K2TlCrCl6 (potassium thallium chromium chloride) in P2_1/c, #14 by HSE06 hybrid DFT → maximum magnitude of the atomic-sphere moment μ(Cr) 2.78 Bohr magnetons
ZnNi4O5 in C2/m by HSE06 hybrid DFT → maximum magnitude of the atomic-sphere moment μ(Ni) 1.69 Bohr magnetons
Mo(SO4)2 in P-1, #2 by HSE06 hybrid DFT → maximum magnitude of the atomic-sphere moment μ(Mo) 1.15 Bohr magnetons
CeU3O8 (cerium uranium oxide) in Cmmm, #65 by HSE06 hybrid DFT → maximum magnitude of the atomic-sphere moment μ(U) 1.70 Bohr magnetons, maximum magnitude of the atomic-sphere moment μ(Ce) 0.92 Bohr magnetons
LaCoPO in P4/nmm by HSE06 hybrid DFT → maximum magnitude of the atomic-sphere moment μ(Co) 0.82 Bohr magnetons; vs measured: ordered moment 0.295 μB (powder, for Co, dc magnetisation in the ferromagnetic phase)
CaIrO4 (calcium iridium oxide) in Pc, #7 by HSE06 hybrid DFT → maximum magnitude of the atomic-sphere moment μ(Ir) 0.98 Bohr magnetons, maximum magnitude of the atomic-sphere moment μ(O) 0.46 Bohr magnetons
Rb2UIBr5 in Cm, #8 by HSE06 hybrid DFT → maximum magnitude of the atomic-sphere moment μ(U) 1.93 Bohr magnetons
FrCuInF6 (francium copper indium fluoride) in Imma, #74 by HSE06 hybrid DFT → maximum magnitude of the atomic-sphere moment μ(Cu) 0.83 Bohr magnetons
Rb3Re2NCl10 in I4/mmm, #139 by HSE06 hybrid DFT → maximum magnitude of the atomic-sphere moment μ(Re) 0.85 Bohr magnetons, maximum magnitude of the atomic-sphere moment μ(N) 0.37 Bohr magnetons
LaMo2O6 (lanthanum molybdenum oxide) in P2_1, #4 by HSE06 hybrid DFT → maximum magnitude of the atomic-sphere moment μ(Mo) 1.02 Bohr magnetons
Nb(O2)F5 in Imm2 by HSE06 hybrid DFT → maximum magnitude of the atomic-sphere moment μ(O) 0.57 Bohr magnetons
Ag(O2)F2 in C2/m, #12 by HSE06 hybrid DFT → maximum magnitude of the atomic-sphere moment μ(Ag) 0.62 Bohr magnetons, maximum magnitude of the atomic-sphere moment μ(O) 0.56 Bohr magnetons